Calculated properties

Calculations on the Ir-Co-Al compound Ir5Co3Al8 [Amm2] with LDA yield a formation energy per atom of -0.86 eV per atom.
With B3LYP+D3(BJ), we obtain for a delafossite CuGaO2(11-20) slab (film 7.4 angstroms in thickness) an electron affinity χ of 3.23 eV.
With GGA-PBE, we obtain for germanium on the silicon site (Ge_Si) in platinum silicide Pt2Si [I4/mmm] (1 out of 8) (remark: doubtful) an energy of substitution of 1.03 eV.
Calculations on a neutral H interstitial in ZnZrI6 [R3] (32-atom cell) with optB88-vdW yield a net spin magnetization integrated over the cell of 0.980 Bohr magnetons and a maximum atom-resolved spin moment of 0.262 Bohr magnetons.
With GGA-PBEsol, we obtain for a Si3Ge2Sn(11-20) slab [P3m1] (d_slab = 8.0 Å, hydrogen termination) an electron affinity χ of 3.51 eV.
Calculations on a (0001)-oriented surface of Hg-Li compound Hg3Li [P63/mmc] (film 4.8 angstroms in thickness) with GGA-PBE (remark: doubtful) yield a surface energy σ of 0.33 J/m2.
Calculations on InGaSe2 [Pmn21] with HSE06@PBE yield a theoretical direct gap Eg,dir of 1.131 eV.
Calculations on a (001)-oriented surface of Ca-Bi compound CaBi2 [Cmcm] (film 9.1 angstroms in thickness) with PET-OMat-S (machine-learned potential) yield a surface energy σ of 0.43 J/m2.
Calculations on Sb substituting for Mo (next to 3 S and 3 Se) in Mo2S3Se [Pmn21] (25% Sb) with GGA-PBE yield a theoretical occupied-unoccupied gap of 0.000 eV.
Calculations on the Ag-Li-Zn compound Ag2LiZn [P4/mmm] with GGA-PBEsol yield a theoretical E_gap of 0.00 eV.
Calculations on SnSi7 [C2/m] with r²SCAN yield a formation energy per atom of 0.08 eV per atom.
Experiment gives NaYS2 (R-3m) a volume of 22.49 Å³/atom (302 K, diffraction). Calculations on the sodium yttrium sulfide NaYS2 [R-3m] with GGA-PBEsol yield an atomic volume of 22.1 A^3/atom.
With GGA-PBE, we obtain for an In2AlP2As(11-20) slab [P3m1] (film 4.2 angstroms in thickness) an electron affinity χ of 3.57 eV.
With GGA-PBE, we obtain for a thin film exposing the (11-20) face of calcium nitride Ca2N (around 9 Å in thickness) an electronic density of states near the Fermi level (within about 0.2 eV) of 0.342 states/eV per atom.
With LDA, we obtain for a (11-20)-oriented surface of titanium sulfide TiS [P-6m2] (film 8.2 angstroms in thickness) a WF of 3.77 eV.
Calculations on a neutral titanium vacancy (V_Ti) in a sheet of TiSTe (with +3% equibiaxial in-plane strain applied to a 36-atom cell) with GGA-PBEsol (remark: doubtful) yield an electronic density of states near the Fermi level (within about 0.4 eV) of 0.305 states/eV per atom.